First-principles data

[PET-OMAD-S (machine-learned potential)] B6Sb5As (Cm, no. 8): bulk modulus = 105 GPa
[DFT (PBE)] zinc-blende Si0.5Ge0.5: bulk modulus = 74 GPa
[DFT (PBEsol)] 2H-zinc sulphide, uniaxial strain ∥ [0001]: -1%: bulk modulus = 81 GPa [lab value: unstrained ZnS (P63mc): bulk modulus = 76.4 GPa (single crystal)]
[DFT (PBEsol)] YRh3Al (Pm-3m, no. 221): bulk modulus = 135 GPa
[PET-OMAD-S (machine-learned potential)] CaF2-type cobalt disilicide: bulk modulus = 195 GPa [lab value: CoSi2 (Fm-3m): bulk modulus = 158 GPa (298 K, 660 A film on Si(100), from fitted C11 and C12, Brillouin scattering)]
[DFT (PBEsol)] AgCuAl (F-43m): bulk modulus = 100 GPa
[DFT (PBEsol)] WMoC (P3m1, no. 156): bulk modulus = 314 GPa
[DFT (PBE)] body-centered cubic niobium metal, 1.5 GPa: bulk modulus = 174 GPa [lab value: Nb (Im-3m) at ambient pressure: bulk modulus = 170 GPa (polycrystal, 293 K)]
[DFT (PBEsol)] ordered Sn0.25Ge0.75O2 (Immm, no. 71): bulk modulus = 214 GPa
[DFT (PBEsol)] Ba2CuO2I (R-3m, no. 166): bulk modulus = 44 GPa
[PET-MAD-S 1.6 (machine-learned potential)] AlB2N2P (I-4m2, no. 119): bulk modulus = 207 GPa
[DFT (PBEsol)] B2 ruthenium aluminide: bulk modulus = 221 GPa [lab value: bulk modulus = 208 GPa]
[PET-OMAD-S (machine-learned potential)] Ba (Im-3m): bulk modulus = 7 GPa [lab value: bulk modulus = 10.3 GPa (bcc)]
[DFT (PBEsol)] defect chalcopyrite zinc gallium selenide: bulk modulus = 43 GPa [lab value: ZnGa2Se4 (defect stannite, I-42m): bulk modulus = 47 GPa (powder, 300 K, high-pressure X-ray diffraction)]
[DFT (PBEsol)] rhombohedral antimony (R-3m, no. 166), 1 GPa: bulk modulus = 50 GPa [lab value: Sb (R-3m) at ambient pressure: bulk modulus = 39.8 GPa]
[DFT (PBEsol)] SrZn2As2 (P-3m1): bulk modulus = 61 GPa
[PET-OMAD-S (machine-learned potential)] chalcopyrite copper gallium selenide (I-42d, no. 122): bulk modulus = 67 GPa [lab value: bulk modulus = 71 GPa (chalcopyrite)]
[DFT (PBEsol)] Mo2CoNi (Pmmm): bulk modulus = 273 GPa
[DFT (PBEsol)] antiperovskite Ti3InN: bulk modulus = 167 GPa
[DFT (PBE)] Pd (Fm-3m): bulk modulus = 170 GPa [lab value: bulk modulus = 189 GPa (isothermal)]
[DFT (PBEsol)] 2H-silver gallium oxide (P6_3/mmc, no. 194): bulk modulus = 156 GPa [lab value: AgGaO2 (delafossite, R-3m): bulk modulus = 172 GPa (powder, high-pressure X-ray diffraction)]
[PET-OMAD-S (machine-learned potential)] CuAu-type NbIr: bulk modulus = 253 GPa [lab value: bulk modulus = 301 GPa (CuAu type)]
[DFT (LDA)] rock-salt NaCl, 6 GPa: bulk modulus = 59 GPa [lab value: NaCl (Fm-3m) at ambient pressure: bulk modulus = 24 GPa (300 K)]
[PET-OMAD-S (machine-learned potential)] Na2HgO2 (I4/mmm, no. 139): bulk modulus = 45 GPa